[r²SCAN+rVV10] Y6ScGaN8 (C2/m) (remark: doubtful: it includes the strain energy of another functional's geometry): formation energy from the elements = -1.82 eV/atom
[PBEsol] double perovskite barium calcium tungstate (No. 225): formation energy from the elements = -2.89 eV/atom
[PBE] LaYAl2O6 (Imm2), -4.5% uniaxial strain along [001], other dimensions held: calculated band gap = 4.18 eV
[LDA] ordered SrHf0.5Zr0.5O3 (No. 87), (001) biaxial strain, ε = -0.8% (remark: doubtful): m_h* (harmonic average over directions) = 0.740 m_e
[r2SCAN] Zn3S2Se (No. 8): cell volume per atom = 20.6 Å^3/atom
[SevenNet-0 (machine-learned potential)] IrCoNi2Si4 (No. 6): cell volume per atom = 12.6 Å^3/atom
[PBE] TaNb2N3 (Amm2), +1.5% uniaxial strain along [100]: electronic density of states near the Fermi level (within about 0.2 eV) = 0.078 states/eV per atom
[r²SCAN+D3(BJ)] germanium tetraiodide (No. 215), lattice parameters set to SnI4 values: calculated lowest direct band-gap energy E_dir = 1.409 eV
[PBE] Co (Fm-3m): elastic stiffness c11 = 291.4 GPa, elastic stiffness c12 = 187.3 GPa, elastic stiffness c44 = 156.6 GPa; vs experiment: C11 225 GPa (298 K), C12 160 GPa (298 K), C44 92 GPa (298 K)
[PBEsol] PbFCl-type samarium oxychloride: mass density = 6.503 g/cm3, mean nearest-neighbour distance = 2.540 angstrom, lattice parameter a = 3.921 angstrom, c lattice constant = 6.704 angstrom, ⟨d_NN⟩ (Sm site, 4-fold coordination) = 2.285 angstrom; vs experiment: a = 3.986, c = 6.729 Å (tetragonal layered, DyOCl-type, 300 K, powder X-ray diffraction)
[MACE-MPA-0 (machine-learned potential)] Fe3Co2Pt (No. 123), (001) biaxial strain, ε = -0.75%: strain energy per atom = 0.222 meV atom⁻¹, average in-plane normal stress (+ tensile, − compressive) = -0.387 GPa
[PBE] YScAl2N4 (No. 25): electron band mass = 0.37 m_e
[vdW-DF2] MnNiF4 (P4/nbm) (remark: doubtful: the gap is so narrow that the bands may be crossed or inverted): calculated band gap = 0.14 eV
[PBE] AlPO4 (P21): cell volume per atom = 16.2 Å^3/atom; vs experiment: AlPO4 (P3121): volume 12.89 Å³/atom (diffraction)
[CHGNet 0.3.0 (machine-learned potential)] tin dioxide (No. 137): min. optical phonon freq. at Γ (imag. as negative) = -128.2 1/cm
[PBEsol] ordered Hg0.5Zn0.5S (No. 186), P3m1-ordered, unlike-pair fraction 50%: configurational energy relative to the ordered P3m1 structure containing 25% unlike pairs = -2.137 meV atom⁻¹